Calculations on InTeF (P-1) with PET-MAD-S 1.6+D3(BJ) (machine-learned potential) yield a mean atomic volume of 25.6 Å3/atom.
Calculations on CoPdSi4 (R-3m) with PET-OMat-S (machine-learned potential) yield a mean atomic volume of 14.4 Å3/atom.
Calculations on AuGe4 (Ccce, #68) (+2.4% biaxial strain in the (010) plane) with DFT-PBEsol yield a mean atomic volume of 18.9 Å3/atom.
Calculations on B2Al3NP4 (R3m) with DFT-HSE06 yield a mean atomic volume of 14.6 Å3/atom.
With DFT-r2SCAN, we obtain for Cd2Be3Te5 (I-4m2, #119) a mean atomic volume of 27.3 Å3/atom.
Calculations on ZrCo3B2 (P6/mmm, #191) with SevenNet-l3i5 (machine-learned potential) yield a mean atomic volume of 10.4 Å3/atom. Experiment gives it a volume of 10.39 Å³/atom (diffraction).
Calculations on NbTa5Mo6 (Immm, #71) (at 6 GPa) with DFT-r2SCAN yield a mean atomic volume of 16.2 Å3/atom.
Calculations on ordered Sb0.5P0.5As2Ga2 (R3m, #160) with DFT-r2SCAN yield a mean atomic volume of 24.3 Å3/atom.
With SevenNet-0 (machine-learned potential), we obtain for LaSiO (C2/m) a mean atomic volume of 20.4 Å3/atom.
With r²SCAN+D3(BJ), we obtain for C22H18Cl2N2Pd (P-1) (at 2 GPa) a mean atomic volume of 9.0 Å3/atom. Experiment gives C22H18Cl2N2Pd (P-1) at ambient pressure a volume of 10.53 Å³/atom (200 K, diffraction).
With CHGNet 0.3.0 (machine-learned potential), we obtain for Rb2TeCl4Br2 (I4/mmm, #139) (+0.8% uniaxial strain along [110]) a mean atomic volume of 34.3 Å3/atom.
Calculations on Hf2SnS5Se (P3m1) with PET-OMat-S+D3(BJ) (machine-learned potential) yield a mean atomic volume of 22.3 Å3/atom.